First-principles data

According to HSE, ErCuO3 (R-3c, No. 167) (remark: not the ground state) has a computed energy band gap of 0.0 eV.
At the PET-MAD-S 1.6+D3(BJ) (machine-learned potential) level, C22H4F8O2 (P-1, No. 2) (4 GPa) shows a lowest q = 0 optical phonon frequency ν_opt (minus sign if imaginary) of 56.54 cm-1.
According to WC, manganese(II) tungstate (P2/c, No. 13) has a mean atomic volume of 11 Å³ per atom. Experiment gives MnWO4 (P2/c) a volume of 11.58 Å³/atom (diffraction).
At the DFT-LDA level, TiTa (Pmmn, No. 59) shows a computed energy band gap of 0.0 eV.
At the r²SCAN+D3(BJ) level, NpOI (P4/nmm, No. 129) shows a maximum spin magnetic moment on a single atom of 3.356 μ_B.
At the vdW-DF3-opt1 level, ZrTi3Si3Ge (Pm, No. 6) shows an electronic density of states near the Fermi level (within about 0.2 eV) of 0.390 states/eV per atom.
At the MACE-MPA-0 (machine-learned potential) level, Sr2ZnPBi (P21/m, No. 11) shows a mean atomic volume of 32 Å³ per atom.
At the GGA-PBEsol level, SbIn3S4Te2 (Cm, No. 8) (+1.6% [001] uniaxial strain) shows a mean atomic volume of 31 Å³ per atom.
According to r²SCAN, La3Sc2In2N7 (I4/mmm, No. 139) has an electronic density of states near the Fermi level (within about 0.4 eV) of 0.042 states/eV per atom.
At the rVV10 level, C10H6As4O4 (Fmmm) (+1.2% biaxial strain in the (001) plane) shows a computed energy band gap of 0.0 eV.
At the GFN1-xTB (tight binding) level, iridium ([110], [001] shear strain component = +4.5%) shows an energy relative to the unstrained structure of 12.52 meV/atom and a σ_shear of 5.274 GPa.
According to GGA-PBEsol, MnNi2Al4 (R-3m) (on the lattice of MnPt2Al4) (remark: doubtful) has a MAE (positive for easy axis) of -0.032 meV/atom and an E_MCA/V (easy axis positive) of -0.344 MJ/m³.
At the GGA-PBEsol level, InGa5P2Sb4 (P3m1) (+0.75% biaxial strain in the (0001) plane) shows a mean atomic volume of 27 Å³ per atom.
At the MACE-MPA-0 (machine-learned potential) level, Sc3ZnS (Cmcm, No. 63) shows a compression modulus of 74 GPa.
According to HSE, K2PbBr4 (C2/m, No. 12) has a computed direct band gap of 3.880 eV.
According to PET-OMat-S (machine-learned potential), GaAlBSb3 (Cc, No. 9) (P1 configuration, 71% heteroatomic pairs) has a ΔE_f of 0.1 eV per atom.